Calculated properties

Crystal; Symmetry; Method; Remark; Volume [Å³/atom]; expt.
BaSrCoMnO5; Pmmm; WC; -; 12.7; -
Ag5Cl3Br2; Immm; GFN1-xTB (tight binding); -; 23.1; -
BiSbSeTe2; R3m; PET-MAD-S 1.6+D3(BJ) (machine-learned potential); -; 31.7; -
KAg2NbS4; I-42m; GGA-PBE; -; 26.0; -
Hf2MoWO10; Pm; MACE-MPA-0 (machine-learned potential); -; 18.1; -
Ge3SiO8; P2/m; GGA-PBE; -; 9.3; -
Hf2TiSnO8; P2; LDA; -; 13.0; -
Ta2PdS6; C2/m; PBE+D3(BJ); -; 18.7; volume 19.25 Å³/atom (diffraction)
Cd3Hg2SeTe4; I-4m2; PET-OMAD-S+D3(BJ) (machine-learned potential); -; 31.9; -
hafnon (HfSiO4); -; MACE-MPA-0 (machine-learned potential); -; 11.0; volume 10.73 Å³/atom (diffraction)
Si2GeSn; P3m1; MACE-MPA-0 (machine-learned potential); -; 24.5; -
β-tridymite SiO2; P6_3/mmc; SevenNet-l3i5 (machine-learned potential); -; 17.3; volume 15.23 Å³/atom (diffraction)
Cd3SeS2; Imm2; r2SCAN+D3(BJ); -; 26.1; -
CuAu-I-type Ga2SbAs; -; PET-OMat-S (machine-learned potential); -; 26.9; -
CdZn; P-6m2; PET-OMat-S (machine-learned potential); doubtful: it relaxed to a cell whose proportions differ from the given one's by over 8%; 19.2; -
RuCuAl4; I422; PET-MAD-S 1.6 (machine-learned potential); -; 16.2; -
epsilon-CoSi; -; MACE-MPA-0 (machine-learned potential); -; 10.7; -
GeSiCSn; R3m; PET-MAD-S 1.6 (machine-learned potential); -; 18.5; -
InGaSe2; Cm; PBE+D3(BJ); -; 26.7; -
β-InSe; P6_3/mmc; LDA; -; 28.4; -
Ti2CuAl; Pmmm; PET-OMAD-S (machine-learned potential); -; 14.7; -
V2TaNbO8; Pmm2; MACE-MPA-0 (machine-learned potential); -; 18.9; -
NiAl7; P-6m2; GGA-PBEsol; -; 15.3; -
Li4TaBiNbVO12; R3; MACE-MPA-0 (machine-learned potential); -; 11.0; -
SnHfSiO6; P2; MACE-MPA-0 (machine-learned potential); -; 20.2; -
fcc Li; -; r²SCAN; -; 21.0; volume 21.35 Å³/atom (diffraction)
β-Si3N4; P63/m; GGA-PBEsol; -; 10.5; volume 10.39 Å³/atom (150 K, diffraction)
InGaSc2O6; Cm; MACE-MPA-0 (machine-learned potential); -; 12.5; -
PdZnAl; F-43m; GGA-PBEsol; -; 16.8; -
Rb2O6IBr; R3m; GGA-PBEsol; -; 18.0; -
Mg2SnGeO6; R3; r²SCAN; -; 10.5; -
orthorhombic PtSi; Pnma; PET-MAD-S 1.6 (machine-learned potential); -; 15.2; volume 14.79 Å³/atom (diffraction)